Simulation summary

Within r²SCAN, a (110)-oriented surface of cubic KTlCl2 (potassium thallium chloride) (Fm-3m, #225) (5.3-Å-thick slab) is found to have a surface energy of 0.18 J/m².
Within PET-OMat-S (machine-learned potential), tetragonal LuAg4 intermetallic (I4/m, #87) is found to have a volume of 19.1 Å³ per atom. As measured, it has a volume of 18.50 Å³/atom (diffraction).
Tantalum-site tungsten (site 2 of 2) in trigonal K2BaTa3O9 (potassium barium tantalum oxide) (P-3m1, #164) (1/6 substitution) was studied in rMS-RPBEl (remark: doubtful: it includes the strain energy of another functional's geometry), where its substitution energy equals 2.94 eV.
Iron at a substitutional site in platinum (Pt) (1/27 substitution) was studied in PBEsol (remark: doubtful), where its density of states within about 0.4 eV of the Fermi level equals 1.368 states/eV per atom and its net spin moment of the cell equals 5.299 μB.
Within PBEsol, Ir substituting for Ru in Ca2RuNiGe2 (P-4m2) (1 in 4) is found to have a substitution energy of -0.28 eV.
orthorhombic Cu2AlTeSe2 (Cmc21, #36) was studied in PET-MAD-S 1.6 (machine-learned potential), where its formation energy equals -0.46 eV per atom.
Within SOGGA, a neutral Rh-on-Sb antisite in Nb2Rh2InSb (I-42d) (24-atom cell, from the pure elements) (remark: doubtful: it includes the strain energy of another functional's geometry) is found to have a formation energy of 4.18 eV.
Within r²SCAN, tetragonal Co4NiAl5 intermetallic (P4/mmm, #123) is found to have a density of states within about 0.2 eV of the Fermi level of 0.498 states/eV per atom.
the tetragonal SrCo2GeP (100) surface (I4mm, #107) (5.7-Å-thick slab) was studied in PET-OMat-S (machine-learned potential), where its surface energy equals 1.23 J/m².
Within r²SCAN+rVV10, a nanosheet of monoclinic SnMoS3Se (C2/m, #12) (1L nanosheet) is found to have a density of states within about 0.2 eV of the Fermi level of 0.341 states/eV per atom.
A neutral tin interstitial in monoclinic Hf2SnSe5Te (Cm, #8) (27-atom host supercell) was studied in r²SCAN+D3(BJ), where its calculated gap between filled and empty levels equals 0.000 eV.
Germanium-site bismuth in pyrite-type GeN2 (1/8 substitution) was studied in HSE06, where its calculated widest gap near the Fermi level equals 1.404 eV and its calculated gap between filled and empty levels equals 0.000 eV.
A (0001)-oriented surface of hexagonal WNi3 intermetallic (P63/mmc, #194) (8.4-Å-thick slab) was studied in r²SCAN, where its density of states within about 0.2 eV of the Fermi level equals 0.713 states/eV per atom.
Within PET-OMat-S (machine-learned potential), cubic TiFeCuAl intermetallic (F-43m, #216) is found to have a lowest optical phonon at the zone centre (negative if imaginary) of 165.7 cm⁻¹.
Within HSE06, a neutral missing vanadium atom in tetragonal V2Ru3 intermetallic (I4/mmm, #139) (25-atom host supercell) is found to have a density of states within about 0.4 eV of the Fermi level of 0.407 states/eV per atom.
Within PBEsol, rhombohedral Ba2Ta15O32 (barium tantalum oxide) (R-3, #148) is found to have a volume of 12.6 Å³ per atom. Experimentally, Ba2Ta15O32 (R-3) has a volume of 12.61 Å³/atom (diffraction).